DFT results

| formula | symmetry | system | theory | remark | volume [Å3/atom] | observed |
|---|---|---|---|---|---|---|
| copper cadmium indium selenide Cu₂CdIn₂Se₅ | Cm | under biaxial strain of -1.6% in the (001) plane | SevenNet-l3i5 (machine-learned potential) | - | 26.0 | - |
| POF | P2₁ | - | r²SCAN+D3(BJ) | - | 15.5 | - |
| RbPtF6 | R-3m | - | DFT (LDA) | - | 13.7 | - |
| AgAlPbSe4 | I-4 | - | PET-OMAD-S (machine-learned potential) | - | 26.9 | - |
| silver gold iodide AgAuI₄ | C2/m | - | rev-vdW-DF2 | - | 37.7 | - |
| TiRh2Al5 | Cm | -0.8% uniaxial strain along [001] | DFT (r2SCAN) | - | 14.8 | - |
| calcium scandium oxide Ca₂Sc₂O₅ | Pbam | at 6 GPa | OFR2 | - | 12.2 | - |
| monoclinic AgCNS | - | uniaxial [100] strain of +3% | DFT (PBEsol) | - | 17.3 | unstrained AgCNS (C2/c): volume = 17.71 Å³/atom (diffraction) |
| MgMnCu4Zn2 | P4/mmm | - | DFT (r2SCAN) | - | 13.2 | - |
| V-Pt compound VPt₇ | Fm3̄m | at 2 GPa | MEAM (force field) | - | 14.7 | - |
| Al6TeSe2S3 | P3m1 | - | HSE06+D3 | - | 24.6 | - |
| Fe-Sn compound Fe₅Sn | P3̄m1 | - | DFT (LDA) | - | 11.9 | - |
| Ru-Ni-Al compound Ru₃NiAl₆ | Amm2 | - | DFT (PBEsol) | - | 13.3 | - |
| Pb5S2SeTe2 | I4mm | - | MACE-MPA-0 (machine-learned potential) | - | 31.7 | - |
| BaCa₂Zn₂MgCd | R3m | - | SG4 | - | 29.7 | - |
| barium aluminum niobium oxide BaAl₂NbO₆ | I4̄2m | at 6 GPa | CHGNet 0.3.0 (machine-learned potential) | - | 10.7 | - |
| Sc2CrAu9 | P4/mmm | - | PET-OMat-S (machine-learned potential) | - | 18.2 | - |
| Zr3Pd | Pm-3n | - | DFT (PBEsol) | - | 19.8 | - |
| Sn₂ZnO₂Cl₂ | C2/m | - | SevenNet-l3i5 (machine-learned potential) | - | 21.0 | - |
| calcium niobium oxide Ca₂NbO₄ | I4/mmm | - | DFT (r2SCAN) | - | 13.5 | - |
| Ta₂Mo₂CN₃ | P3m1 | uniaxial [0001] strain of -1% | DFT (r2SCAN) | - | 10.5 | - |
| MgCdSTe | Amm2 | - | DFT (r2SCAN) | doubtful: it relaxed to a cell whose proportions differ from the given one's by over 8% | 25.0 | - |
| AgCuHgSiSe₄ | I4̄ | - | DFT (r2SCAN) | - | 24.1 | - |
| V-Pd-Zn compound V₂Pd₃Zn | P4/mmm | - | DFT (PBEsol) | - | 13.7 | - |